Simulation summary

Within HISS, Mn₄AgC₂As (No. 187) (remark: doubtful) is found to have a volume of 14.3 Å³ per atom.

Within non-SCC DFTB+LJ (tight binding), C8H10N2 (P21/c) (remark: doubtful) is found to have a hole mass (harmonic mean over directions) of 6.343 m_e.

LuAg₅ (No. 12) was studied in HISS+SOC, where its density of states within about 0.2 eV of the Fermi level equals 0.328 states/eV per atom.

Within r2SCAN, ZrCo5 (F-43m) (-3.6% uniaxial strain along [111], other dimensions held) is found to have a net moment of 1.23 μB per atom.

Within BEEF-vdW, Sr2RuAuZn6 (C2/m) is found to have a density of states within about 0.2 eV of the Fermi level of 0.410 states/eV per atom.

AlB5N5As (P-6m2) was studied in LDA, where its mean electron mass equals 0.11 electron masses.

LuScGe₂O₇ (No. 5) was studied in r2SCAN, where its elastic Debye temperature equals 437.7 K.

Within LDA, HHgOF (No. 31) (remark: doubtful) is found to have a hole mass (harmonic mean over directions) of 1.386 m_e.

Within DSH+SOC, MgHg₂Zn₃Te₆ (No. 25) (under 4 GPa) is found to have a calculated band gap of 1.70 eV.

Within r2SCAN-L, Ru₂CoAl₃ (No. 123) is found to have a volume of 12.8 Å³ per atom.

Within PBEsol, Mg₅S₃Se₂ (No. 71) (remark: doubtful) is found to have a mean electron mass of 0.32 electron masses.

C₁₈H₁₄O₂S₂ (No. 2) was studied in SCC-DFTB+LJ (tight binding) (remark: doubtful), where its mean electron mass equals 5.13 electron masses.

TaTi₂ (No. 227) was studied in HSE06, where its net moment equals 0.83 μB per atom.

Rh5Ni (P-3m1) was studied in optPBE-vdW, where its volume equals 13.7 Å³ per atom.

6H-ZnS (No. 186) (biaxially strained by -1% in the (101̄0) plane) was studied in HSE06, where its calculated smallest direct gap equals 3.365 eV, its energy relative to the unstrained cell equals 2.024 meV/atom and its mean in-plane stress, positive in tension equals -1.373 GPa. Experiment gives unstrained ZnS (6H, P63mc) a band gap of 3.84 eV.

gamma-Ge₂SiN₄ (-2.25% (001) biaxial strain, out-of-plane dimension fixed) was studied in PBEsol, where its static permittivity equals 14.6.

Within rVV10, C₁₆H₁₀HgN₄O₂ (No. 2) (under 4.5 GPa) is found to have a volume of 8.8 Å³ per atom. Experimentally, C16H10HgN4O2 (P-1) at ambient pressure has a volume of 10.44 Å³/atom (85 K, diffraction).

Hf2TlC (P63/mmc) was studied in HSE12s, where its calculated band gap equals 0.00 eV.

Within MACE-MPA-0 (machine-learned potential), Fe₂Pt₃Mn₂ (No. 12) (remark: not the ground state) is found to have a lowest optical phonon at the zone centre (negative if imaginary) of 55.77 cm⁻¹.

ZnHgSSe (P3m1) (-4.5% biaxial strain in the (10-10) plane) was studied in PBEsol (remark: doubtful: the gap is so narrow that the bands may be inverted), where its mean electron mass equals 0.05 electron masses.

CoNi₂Pd₂ (No. 139) was studied in EAM (force field), where its volume equals 12.7 Å³ per atom.

GaBiS₂ (No. 15) was studied in r2SCAN, where its volume equals 22.7 Å³ per atom.

Within HSE06, NbCrW₄CN₅ (No. 6) is found to have an energy of formation of -0.42 eV per atom.

Mg3LaY2Ag3 (Amm2) was studied in r2SCAN, where its energy of formation equals -0.29 eV per atom.